DFT results

[PET-OMAD-S (machine-learned potential)] InB3P4 in I-42m: volume per atom = 14.3 Å³/atom
[r2SCAN+D3(BJ)] GaBP2 in P-4m2: volume per atom = 15.7 Å³/atom
[DFT-r2SCAN] sodium antimony hexafluoride in Fm-3m, external pressure of 6 GPa: volume per atom = 15.5 Å³/atom [experimental value: NaSbF6 (Fm-3m) at ambient pressure: volume = 17.13 Å³/atom (diffraction)]
[AM05] tetragonal rutile tin(IV) oxide, +1.5% (001) biaxial strain: volume per atom = 12.4 Å³/atom [experimental value: unstrained SnO2 (P42/mnm): volume = 11.92 Å³/atom (diffraction)]
[DFT-PBEsol] D03 Ta3W: volume per atom = 17.1 Å³/atom
[MACE-MPA-0 (machine-learned potential)] Ta3Al in P63/mmc: volume per atom = 17.3 Å³/atom
[PET-OMAD-S (machine-learned potential)] wurtzite cadmium(II) selenide: volume per atom = 28.2 Å³/atom [experimental value: volume = 28.05 Å³/atom (diffraction)]
[vdW-DF-cx] 3C-SiC in F-43m, +4.5% uniaxial strain along [111]: volume per atom = 11.0 Å³/atom [experimental value: unstrained SiC (F-43m): volume = 10.35 Å³/atom (diffraction)]
[DFT-PBEsol] wurtzite boron nitride, external pressure of 3 GPa: volume per atom = 5.8 Å³/atom [experimental value: BN (F-43m) at ambient pressure: volume = 5.91 Å³/atom (diffraction)]
[DFT-PBE] W2CoB2 in Immm: volume per atom = 10.3 Å³/atom [experimental value: volume = 10.26 Å³/atom (diffraction)]
[DFT-PBEsol] sphalerite zinc monoselenide, +1% [001] uniaxial strain: volume per atom = 22.5 Å³/atom [experimental value: unstrained ZnSe (F-43m): volume = 22.76 Å³/atom (diffraction)]
[DFT (LDA)] GaAlAs2 in R-3m: volume per atom = 18.1 Å³/atom
[PET-OMat-S (machine-learned potential)] rock salt lithium chloride in Fm-3m: volume per atom = 17.0 Å³/atom [experimental value: volume = 17.00 Å³/atom (diffraction)]
[GFN1-xTB (tight binding)] rock salt titanium(III) nitride in Fm-3m, external pressure of 5 GPa: volume per atom = 9.0 Å³/atom [experimental value: TiN (Fm-3m) at ambient pressure: volume = 9.49 Å³/atom (diffraction)]
[DFT-PBEsol] alpha-elemental tin in Fd-3m, +0.75% (110) biaxial strain: volume per atom = 35.3 Å³/atom [experimental value: unstrained Sn (Fd-3m): volume = 34.19 Å³/atom (diffraction)]
[DFT (LDA)] CdPbS2 in P-4m2: volume per atom = 28.3 Å³/atom
[DFT-PBE] ordered Si0.875Ge0.125 in P-43m: volume per atom = 20.8 Å³/atom
[DFT (LDA)] indium monoiodide in Cmcm, external pressure of 4 GPa: volume per atom = 29.3 Å³/atom [experimental value: InI (Cmcm) at ambient pressure: volume = 37.35 Å³/atom (diffraction)]
[DFT-r2SCAN] K2HgO2 in I4/mmm: volume per atom = 21.3 Å³/atom [experimental value: volume = 21.47 Å³/atom (diffraction)]
[MACE-MPA-0+D3(BJ) (machine-learned potential)] rock salt cadmium(II) sulfide: volume per atom = 20.0 Å³/atom [experimental value: CdS (F-43m): volume = 24.81 Å³/atom (diffraction)]
[DFT-PBEsol] zincite (zinc monoxide): volume per atom = 11.9 Å³/atom [experimental value: volume = 11.90 Å³/atom (293 K, diffraction)]
[PET-OMAD-S+D3(BJ) (machine-learned potential)] zinc-blende BeSe in F-43m, +0.75% uniaxial strain along [111]: volume per atom = 16.4 Å³/atom
[SevenNet-l3i5 (machine-learned potential)] Hf2ZrTaN4 in I-4m2: volume per atom = 11.6 Å³/atom
[MACE-MPA-0+D3(BJ) (machine-learned potential)] β-sodium azide: volume per atom = 15.4 Å³/atom
[SevenNet-0 (machine-learned potential)] lanthanum hexaboride in Pm-3m: volume per atom = 10.3 Å³/atom [experimental value: volume = 10.26 Å³/atom (diffraction)]
[MEAM (force field)] hcp elemental magnesium in P63/mmc, external pressure of 2 GPa: volume per atom = 22.1 Å³/atom [experimental value: Mg (P63/mmc) at ambient pressure: volume = 23.24 Å³/atom (diffraction)]
[DFT-r2SCAN] NaCl-type sodium bromide, +2% (111) biaxial strain: volume per atom = 26.7 Å³/atom [experimental value: unstrained NaBr (Fm-3m): volume = 26.64 Å³/atom (diffraction)]
[DFT-PBEsol] NaAg2 in Fd-3m, +1.5% (001) biaxial strain: volume per atom = 20.5 Å³/atom [experimental value: unstrained NaAg2 (Fd-3m): volume = 20.72 Å³/atom (diffraction)]
[PET-MAD-S 1.6 (machine-learned potential)] zinc-blende CdTe in F-43m, +2% biaxial strain in the (001) plane: volume per atom = 35.6 Å³/atom [experimental value: unstrained CdTe (F-43m): volume = 34.01 Å³/atom (diffraction)]
[DFT-PBEsol] TiRu2 in I4/mcm: volume per atom = 14.5 Å³/atom
[DFT (LDA)] Ti2CSn MAX phase in P63/mmc, +2% [0001] uniaxial strain: volume per atom = 14.4 Å³/atom
[rigid-ion Morse (force field)] alpha-LiAlO2 in R-3m, -3% uniaxial strain along [0001]: volume per atom = 7.8 Å³/atom [experimental value: unstrained LiAlO2 (P41212): volume = 10.52 Å³/atom (diffraction)]